Simulation summary

Formula & Symmetry & observed & Functional & Remark & Volume per atom [Å³ per atom] \\
\hline
Ta₂W₄Mo & Cm, monoclinic & - & PBEsol & - & 16.1 \\
MgBePb2As4 & I-4 & - & r2SCAN & - & 26.1 \\
Sn₄GeSiC₂ & Pm, monoclinic & - & PBEsol & - & 22.1 \\
Cd₂SnSe₂S₂ & P1, triclinic & - & PBEsol & - & 26.2 \\
Ba₂SrLa₄O₉ & R3, rhombohedral & - & r2SCAN & - & 19.3 \\
tetragonal GeO₂ & - & volume 9.23 Å³/atom (diffraction) & PBEsol & - & 9.4 \\
Ga2SiSe & I-42d & - & PET-OMAD-S (machine-learned potential) & - & 22.9 \\
HfTiSi & P4/nmm, tetragonal & - & PET-OMat-S (machine-learned potential) & - & 17.3 \\
Zn₄C₄PN₇ & P1, triclinic & - & r2SCAN & - & 14.2 \\
Hf₃Ru₂Ni & P4/mmm, tetragonal & - & SevenNet-0 (machine-learned potential) & - & 16.8 \\
Y₃Pt₂AgIn₃ & P6̄2m, hexagonal & - & MACE-MPA-0 (machine-learned potential) & - & 22.6 \\
Sr₂Hg₃Al & P6̄m2, hexagonal & - & r2SCAN & - & 28.0 \\
Ag₂RhCl₆ & R3̄, rhombohedral & - & r2SCAN+D3(BJ) & - & 22.3 \\
NaLiTiTeO₆ & R3, rhombohedral & - & HSE06 & - & 12.1 \\
Ru₂Ir₂CuAl₃ & R3̄m, rhombohedral & - & r2SCAN & - & 13.2 \\
RbO8 & C2/m & - & PBEsol & - & 13.9 \\
Mn₄Co₂SiGe & P4̄m2, tetragonal & - & PET-OMat-S (machine-learned potential) & - & 11.5 \\
HfMoS₂TeSe & Imm2, orthorhombic & - & r2SCAN & - & 23.4 \\
SnS2 & R-3m & - & HSE06+D3 & - & 23.4 \\
Sc₅Bi₄Te & I4/m, tetragonal & - & r2SCAN & - & 26.8 \\
Zn₂Si₂P₃Sb & C2, monoclinic & - & PET-OMat-S (machine-learned potential) & - & 21.3 \\
Ta₃NbW₄ & I4mm, tetragonal & - & PET-OMat-S (machine-learned potential) & - & 17.1 \\
Sc₂MnGe₂ & P4/mbm, tetragonal & - & r2SCAN & not the ground state & 18.3 \\
ZnCd₃Ge₄N₈ & P1, triclinic & - & PBEsol & - & 12.6 \\